DFT results

Q: What does r²SCAN+D3(BJ) give for Hf2VS2Se4 (#164)?
A: The unit-cell parameter a is 3.616 Å, the lattice parameter c is 18.01 Å, the volumetric mass density is 6.414 g cm⁻³, the avg. NN distance r_NN is 2.558 Å, the smallest first-neighbour distance of sulfur is 2.524 Å and the d_max from S to its first coordination shell is 2.524 Å.

Q: What does MACE-MPA-0 (machine-learned potential) give for Sr2AlGaSn2H2 (#156) (remark: without LO-TO splitting)?
A: The ω_max(Γ) is 1311 cm^-1.

Q: What does PET-MAD-S 1.6 (machine-learned potential) give for MgYCu4 (#216)?
A: The Hill-averaged shear modulus G_H is 37.65 GPa, the VRH-averaged elastic modulus E is 98.64 GPa, the c11 is 123.8 GPa, the c12 is 67.96 GPa, the c44 is 46.01 GPa and the Poisson's ratio (Voigt–Reuss–Hill average) is 0.310.

Task: estimate the MS1 result for Mg4LaIn3 (#123).
Answer: density of states within about 0.2 eV of the Fermi energy 0.366 states/eV per atom

Q: What does PBEsol give for a 2D sheet of GeScGaTe4 (remark: doubtful)?
A: The work function Φ is 5.48 eV.

Task: estimate the PET-OMat-S (machine-learned potential) result for ZrMnPd6 (P4/mmm).
Answer: mean atomic volume 15.7 Å³ per atom

Q: What does PBEsol give for AuSn2Bi (#166)?
A: The theoretical band gap E_g is 0.00 eV.

Q: What does PBEsol give for TaCoIr (#194)?
A: The density of states within about 0.2 eV of the Fermi energy is 0.714 states/eV per atom, the Hill-averaged shear modulus G_H is 133.8 GPa, the VRH-averaged elastic modulus E is 349.9 GPa, the Poisson's ratio (Voigt–Reuss–Hill average) is 0.308, the longitudinal wave velocity of the polycrystalline aggregate is 5.240 km/s and the transverse elastic wave velocity in the polycrystal is 2.762 km/s.

Q: What does rev-vdW-DF2 give for TaOBr2I (#12) (remark: doubtful)?
A: The m_e* is 2.57 m₀.

Q: What does LDA give for BaSrCu3O5 (#6)?
A: The density of states within about 0.4 eV of the Fermi energy is 0.314 states/eV per atom.

Task: estimate the r2SCAN result for CsCaBiBr6 (#163).
Answer: m_e* 2.50 m₀

Task: estimate the r2SCAN result for hexagonal ε-NbN (at 1.5 GPa, starting from the P63/mmc structure).
Answer: unit-cell parameter a 2.976 Å, lattice parameter c 11.23 Å, volumetric mass density 8.244 g cm⁻³, avg. NN distance r_NN 2.210 Å and d_min(Nb–any atom) 2.201 Å
Measurements on NbN (NaCl type, Fm-3m) at ambient pressure find a density of 8.4 g/cm³. Measurements on NbN (hexagonal epsilon, P63/mmc) at ambient pressure find a = 2.96, c = 11.27 Å.